With r2SCAN meta-GGA, we obtain for BaRhCu₂ (space group R3̄m) a theoretical band gap of 0.00 eV. With HSE06 hybrid DFT, we obtain for the (100) surface of WMoCr (space group P4/nmm) (9.1 Å film) a theoretical band gap of 0.00 eV. With HSE12, we obtain for the (100) face of Cs₂PtF₄Cl₂ (space group I4/mmm) (13.9 Å slab) a theoretical band gap of 4.17 eV. Calculations on ScAu2Al (space group Fm-3m) with MS-B86bl yield a theoretical band gap of 0.00 eV. In experiments on ScAu2Al (Fm-3m), the band gap is 0 eV (a metal, no gap). Calculations on a sheet of Pd2Se3 (space group Cmcm) (2 layers) with GW (G₀W₀@r2SCAN) yield a theoretical band gap of 0.99 eV. With HSE12s, we obtain for the (010) face of alpha-lead dioxide (8.9 Å slab) a theoretical band gap of 1.48 eV. When bulk PbO2 (β, P42/mnm) is measured, the optical gap is 1.7 eV. Calculations on Sr₃AgIn (space group Cmcm) with DFT (PBEsol) yield a theoretical band gap of 0.00 eV. With HSE06 hybrid DFT, we obtain for the (10-11) surface of BaFe2H6 (space group P6/mmm) (9.2 Å film) a theoretical band gap of 0.00 eV. Calculations on MoAl₄ (space group I4/m) with HISS yield a theoretical band gap of 0.00 eV. Calculations on Al₂Si₂O₇ (space group P2₁/c) with N12-SX yield a theoretical band gap of 7.59 eV. Calculations on the (112̄0) face of RbCdIrCl₆ (space group P312) (6.5 Å slab) with DFT (PBEsol) yield a theoretical band gap of 0.82 eV. With HSE06 hybrid DFT, we obtain for the (11-20) surface of Ta2NbCN2 (space group P3m1) (8.9 Å film) a theoretical band gap of 0.00 eV. Calculations on BaSrRhGe (space group R3m) with HSE06 hybrid DFT yield a theoretical band gap of 0.00 eV. Calculations on the (001) face of ScAgSe₂ (space group P2₁2₁2₁) (13.1 Å slab) with HSE06 hybrid DFT yield a theoretical band gap of 1.73 eV. Calculations on Ti₃Rh₄In (space group C2/m) with r2SCAN meta-GGA yield a theoretical band gap of 0.00 eV. With r2SCAN meta-GGA, we obtain for the (010) face of PbSnSSe (space group P2₁/m) (8.4 Å slab) a theoretical band gap of 1.49 eV. Calculations on V₂Ni₁₃ (space group P1̄) with HISS yield a theoretical band gap of 0.00 eV. Calculations on a sheet of WMoS3Se (space group Cm) (1 layer) with GW (G₀W₀@r2SCAN) yield a theoretical band gap of 2.57 eV. With HSE06 hybrid DFT, we obtain for SrPt₄Sb₄P₂ (space group Cc) a theoretical band gap of 0.39 eV. Calculations on the (100) face of Ca₂PtO₄ (space group Pbam) (5.7 Å slab) with HISS+SOC yield a theoretical band gap of 1.96 eV. With DFT (PBEsol), we obtain for a (112̄0)-oriented film of AuSnAs (~8 Å thick, indexed on the ordered crystal's axes, outermost Au replaced by Hg) a theoretical band gap of 0.00 eV. With HSE06 hybrid DFT, we obtain for Ta₂MoMn (space group P4/mmm) a theoretical band gap of 0.00 eV. Calculations on the (100) surface of CuGe2As3 (space group Imm2) (4.0 Å film) with DFT (PBEsol) yield a theoretical band gap of 0.35 eV. With HSE06 hybrid DFT, we obtain for the (11-20) surface of PbAl2ZrO6 (space group P-3m1) (6.9 Å film) a theoretical band gap of 2.70 eV. Calculations on CdZn₂HgTe₄ (space group I4̄) with HSE06 hybrid DFT yield a theoretical band gap of 1.33 eV. With HSE12, we obtain for SnGeS₂Se₂ (space group C2/m) a theoretical band gap of 1.21 eV. With HSEsol, we obtain for the (001) face of MnP-type RhSb (15.8 Å slab) a theoretical band gap of 0.00 eV. With HISS, we obtain for NbRh (space group Pmma) a theoretical band gap of 0.00 eV. Experiment gives NbRh (L1_0, P4/mmm) a band gap of 0 eV (a metal, no gap). With DFT (PBEsol), we obtain for the (110) face of Ti₂Ni₃Si₄ (space group Cmce) (7.0 Å slab) a theoretical band gap of 0.00 eV. With HSE06 hybrid DFT, we obtain for the (110) surface of Na2Tl3Br5 (space group C2/m) (8.4 Å film) a theoretical band gap of 3.92 eV. With HSE06 hybrid DFT, we obtain for the (100) face of CaGa₂SiN₄ (space group I4̄2m) (12.3 Å slab) a theoretical band gap of 1.49 eV. With PBEsol+DMFT, we obtain for Co₂CuAg₄Al (space group P4mm) a theoretical band gap of 0.00 eV.